Simulation summary

| Formula | Space group | System | Functional | Remark | Mean atomic volume [Å³ per atom] | measured |
|---|---|---|---|---|---|---|
| potassium silver fluoride (KAgF₆) | No. 166 | P = 6 GPa | LDA | - | 11.8 | - |
| Hf4AlPb | I422 | - | r2SCAN | - | 21.5 | - |
| Ti-Ir-Al compound Ti₂IrAl₂ | No. 2 | - | PBEsol | doubtful: it relaxed to a cell whose proportions differ from the given one's by over 8% | 15.0 | - |
| Ga₃BN₂P₂ | No. 115 | - | HSE06 | - | 13.4 | - |
| MgRh2NiC | P4/mmm | -1.6% biaxial strain in the (110) plane | r2SCAN | - | 12.1 | - |
| Sr₅MgN₂Sb₂ | No. 139 | - | HSE06 | - | 25.8 | - |
| antiperovskite La₃InO | - | - | HSE06 | - | 26.2 | - |
| ordered WVS₀.₅Se₃.₅ | No. 156 | - | rVV10 | - | 20.8 | - |
| Ta2CrMn2V | C2/m | - | r2SCAN | doubtful | 14.0 | - |
| Sn₃S₂Se₄ | No. 164 | - | r2SCAN+D3(BJ) | - | 25.2 | - |
| calcium fluoride (CaF₂) | No. 62 | - | r2SCAN | - | 12.3 | CaF2 (Fm-3m): volume = 13.59 Å³/atom (diffraction) |
| ordered Cd₀.₇₅Hg₀.₂₅Se₀.₂₅Te₀.₇₅ | No. 25 | - | OFR2 | - | 32.7 | - |
| platinum palladium selenide (PtPdSe₄) | No. 14 | +4.5% (001) biaxial strain | r2SCAN+rVV10 | - | 22.3 | - |
| Ti-Pt compound TiPt₂ | No. 71 | - | HSE06 | - | 15.1 | - |
| Pd-Ag compound PdAg | No. 227 | - | LDA | - | 15.0 | - |
| titanium molybdenum niobium carbide (TiMo₂NbC₂) | No. 6 | - | HSE06 | - | 12.7 | - |